CuAlSiSe4 [I-4], at 600 K; r2SCAN; frequency at 50% cumulative lattice thermal conductivity for 100 nm grains: 43 cm^-1; frequency at 90% cumulative lattice thermal conductivity for 100 nm grains: 84 cm^-1
spinel MgMn2O4 [I41/amd, tetragonal]; r2SCAN+U (remark: In frozen waves, with the same functional and other k-points, the mode nearest to the one at 191 cm⁻¹ lies at 202, so that frequency is doubtful); rate of change of the top mode's frequency with pressure: 4.5 cm-1/GPa; mode Grüneisen parameter γ(ω_max): 0.94; lowest Grüneisen parameter among modes from 50 cm-1 upward: -0.25; B: 141 GPa [lab value: MgMn2O4 (tetragonal spinel, I41/amd): bulk modulus = 156 GPa (high-pressure synchrotron powder XRD)]
La6Sb4O12Se3 [Fd-3m]; r2SCAN; vibrational free energy at 50 K: 47 meV/atom; vibrational free energy at 100 K: 43 meV/atom; vibrational free energy at 200 K: 27 meV/atom; vibrational free energy at 298 K: 2 meV/atom; vibrational free energy at 600 K: -114 meV/atom; vibrational free energy at 1000 K: -326 meV/atom
alpha-BLi3O3, holes; HSE06 with spin–orbit coupling; peak thermoelectric power factor per relaxation time at 300 K: 9.5 ×10¹⁰ W/(m K² s); peak thermoelectric power factor per relaxation time at 600 K: 14 ×10¹⁰ W/(m K² s); peak thermoelectric power factor per relaxation time at 900 K: 14 ×10¹⁰ W/(m K² s)